According to GGA-PBE, NbHf3O8 (No. 115) has a formation energy per atom of -3.12 eV atom⁻¹. According to GGA-PBE, fluorite-type NbH2 (No. 225) has an average volume per atom of 7.9 Å³/atom. In experiments on it, the volume is 7.92 Å³/atom (diffraction). At the PET-OMAD-S+D3(BJ) (machine-learned potential) level, Ga7InSe7S (No. 156) shows a formation energy per atom of -0.52 eV atom⁻¹. According to GGA-PBEsol, cubic Cs3Sb (No. 225) (under uniaxial strain of -1.2% in the [110] direction) has a density of 4.692 g/cm^3, a mean NN distance of 3.903 Å, a min. Sb–1NN distance of 3.902 Å, a maximum distance from Sb to its first-shell neighbors of 3.920 Å and an average transverse strain of 0.410 %. Experimentally, unstrained Cs3Sb (cubic, Fm-3m) has a density of 4.4 g/cm³. According to GGA-PBE, θ-Ni2Si (P63/mmc) has a formation energy per atom of -0.50 eV atom⁻¹. In experiments on Ni2Si (Pnma), the formation enthalpy is -141 kJ/mol (thermochemical value of Oelsen and Samson-Himmelstjerna). According to SevenNet-0 (machine-learned potential), TiSiO4 (No. 216) (relaxed from F-43m) has a bulk modulus K of 118 GPa. According to LDA, ordered Sn0.25Si0.75 (No. 115) (under biaxial strain of +1.5% in the (001) plane) has a theoretical min. direct gap of 0.351 eV. According to r²SCAN, WC-type NbN (P-6m2) has a formation energy per atom of -1.33 eV atom⁻¹. Measurements on NbN (hexagonal) find a formation enthalpy of -56.8 kcal/mol. According to rev-vdW-DF2, MnCrCl6 (No. 146) has a net magnetic moment μ of 0.12 Bohr magnetons per atom. At the EAM (force field) level, Cu2NiCo3 (No. 8) (under uniaxial strain of +1% in the [010] direction) shows an E_strain of 0.593 meV per atom and a uniaxial stress (tension positive) of 1.641 GPa. According to GGA-PBEsol, calcite-type InBO3 (R-3c) (-3% biaxial strain in the (10-10) plane) has an average electron effective mass of 0.44 m_0. At the LDA (VWN) level, ordered WS0.5Se1.5 (No. 156) shows a theoretical min. direct gap of 1.303 eV. At the GGA-PBE level, B20 CoSi (P213) (remark: doubtful) shows a bulk modulus K of 220 GPa. Experiment gives it a bulk modulus of 207 GPa. According to rVV10, WNbSe4 (No. 187) has an electronic density of states near the Fermi level (within about 0.2 eV) of 0.489 states/eV per atom. According to GW (G₀W₀@PBE), t-ZrO2 (under uniaxial strain of +2% in the [001] direction) has a theoretical min. direct gap of 5.717 eV. When ZrO2 (tetragonal, P42/nmc) is measured, the smallest direct gap is 5.87 eV (film, nanostructure, 5 nm layers in Al2O3 nanolaminate, Al2O3 absorption subtracted, optical transmission and reflection). According to GGA-PBEsol, Li2ZrWO6 (R3) has a lattice constant a of 5.165 Å, a c lattice constant of 13.87 Å, a density of 5.984 g/cm^3, a mean NN distance of 1.951 Å, a min. O–1NN distance of 1.865 Å and a maximum distance from O to its first-shell neighbors of 2.326 Å. At the GFN1-xTB (tight binding) level, ordered In0.125Ga0.875N (No. 35) shows an average volume per atom of 13.2 Å³/atom. According to GGA-PBEsol, NbLiO2 (No. 194) (under biaxial strain of +2% in the (11-20) plane) has a lowest ω_opt(Γ) (< 0 if imaginary) of 60.66 cm^-1, an ε_∞ (isotropic average) of 8.530 and an orientationally averaged refractive index in the long-wavelength limit of 2.921. At the GGA-PBE level, NiPtIr2Si4 (No. 6) (under uniaxial strain of +2.4% in the [100] direction) shows an average volume per atom of 14.3 Å³/atom. According to r²SCAN, HfO2 (P6222) has an average volume per atom of 24.3 Å³/atom. Experimentally, HfO2 (P21/c) has a volume of 11.53 Å³/atom (diffraction). According to GGA-PBEsol, cubic Rb2TeBr6 (remark: without LO-TO splitting) has a highest phonon wavenumber at q = 0 (without LO–TO splitting) of 205 cm^-1. At the LDA level, Be2PI (P3m1) (on the lattice of Be2AsI) shows a theoretical min. direct gap of 2.854 eV. At the GFN1-xTB (tight binding) level, PbGeSi4N8 (No. 6) shows a hole effective mass m_h* harmonically averaged over directions of 1.599 m_0. At the PET-OMat-S (machine-learned potential) level, Eu2CdZn (P4/mmm) (at 3 GPa) shows an average volume per atom of 26.2 Å³/atom.